formula & symmetry & system & theory & remark & result & experiment \\
\hline
rhombohedral Al2CTe & R3m & - & HSE06 & - & theoretical min. direct gap 1.091 eV & - \\
orthorhombic Cr3AlB4 & Pmmm & - & PBEsol & - & average volume per atom 8.5 Å3/atom & volume 8.83 Å³/atom (diffraction) \\
Pt2VSi & P21/m & - & PBE & - & formation energy -0.44 eV atom⁻¹ & - \\
trigonal TaMoS2Te2 & P3m1 & +1.6% biaxial strain in the (0001) plane & PBE+D3(BJ) & - & average volume per atom 21.7 Å3/atom & - \\
ordered GeSe0.5Te0.5 & - & ultrathin sheet, -1% uniaxial strain in its plane, at right angles to a shortest lattice vector & rev-vdW-DF2 & - & valence band maximum below the vacuum level 4.48 eV & - \\
hexagonal GaVC2 & P6_3mc & - & PBE & - & lowest zone-centre optic mode frequency (negative when imaginary) 81.08 cm⁻¹ & - \\
HfMoCN & P3m1 & +3% biaxial strain in the (0001) plane, other dimensions held & PBEsol & - & average distance from each atom to its closest neighbor 2.223 Å; d_min(Mo–first shell) 2.184 Å; maximum first-shell Mo–neighbour separation r_max 2.230 Å & - \\
tetragonal YAg2P2 & I4/mmm & - & SevenNet-l3i5 (machine-learned potential) & - & formation energy -0.45 eV atom⁻¹ & - \\
hexagonal MoSbI & P-6m2 & - & LDA & doubtful: it includes the strain energy of another functional's geometry & formation energy 0.13 eV atom⁻¹ & - \\
CoAgCu2 & C2/m & +2% biaxial strain in the (001) plane & PBEsol & - & net magnetic moment μ 0.39 μB per atom & - \\
monoclinic Sc2GeSiO7 & Cm & - & PBE & - & electron effective mass 2.39 m₀ & - \\
CoNiGeSi & Pm & +2% uniaxial strain along [001], other dimensions held & PBE & - & average DOS within approximately ±0.2 eV of the Fermi level 0.370 states/eV per atom; strain energy 3.949 meV/atom; tension-positive uniaxial stress 4.600 GPa & - \\
orthorhombic GaBN2 & Aem2 & - & r2SCAN+rVV10 & - & calculated density 4.232 g/cc; average distance from each atom to its closest neighbor 1.552 Å; a 5.811 Å; lattice parameter b 6.116 Å; unit-cell parameter c 4.792 Å; mean Ga-site bond distance (CN = 3) 1.838 Å & - \\
monoclinic ordered Hf0.5Ti0.5Si & P2_1/m & -1.6% uniaxial strain along [100] & optB88-vdW & - & average DOS within approximately ±0.2 eV of the Fermi level 0.278 states/eV per atom & - \\
orthorhombic magnesium silicon phosphide & Pna2_1 & - & HSE06@PBE & - & theoretical min. direct gap 2.678 eV & MgSiP2 (chalcopyrite, I-42d): band gap 2.34 eV (UV-vis-NIR transmittance) \\
trigonal Al2BN3 & P3m1 & - & LDA & - & electron effective mass 0.68 m₀ & - \\
Hf2Zr3O10 & C2/m & +4.5% shear strain between [001] and [010] & SevenNet-0 (machine-learned potential) & - & strain energy 4.711 meV/atom; τ 3.011 GPa & - \\
AgSiF6 & P-1 & - & LDA & doubtful: it relaxed to a cell whose proportions differ from the given one's by over 8% & formation energy -2.58 eV atom⁻¹ & - \\
hexagonal MoSSe & P-6m2 & +1.5% biaxial strain in the (0001) plane, other dimensions held & LDA & - & lowest zone-centre optic mode frequency (negative when imaginary) 29.72 cm⁻¹ & - \\
PbPTe3 & P21/c & - & PBEsol & - & directionally averaged hole effective mass (harmonic mean) 0.356 m₀ & - \\
hexagonal Mn6GaSn & P-6m2 & spins alternating (0001) planes & AM05 & - & theoretical VBM–CBM gap 0.00 eV & - \\
rhombohedral YSc3AlN5 & R3m & - & PBE & - & a 3.202 Å; unit-cell parameter c 39.03 Å; calculated density 4.613 g/cc; average distance from each atom to its closest neighbor 2.242 Å & - \\
tetragonal KBa4Bi3O & I4/mcm & on the lattice of KBa4Sb3O & SevenNet-0 (machine-learned potential) & - & bulk modulus K 23 GPa & - \\
Sr2HfRuO6 & P4/mmm & - & MACE-MPA-0 (machine-learned potential) & not the ground state & average volume per atom 13.5 Å3/atom & - \\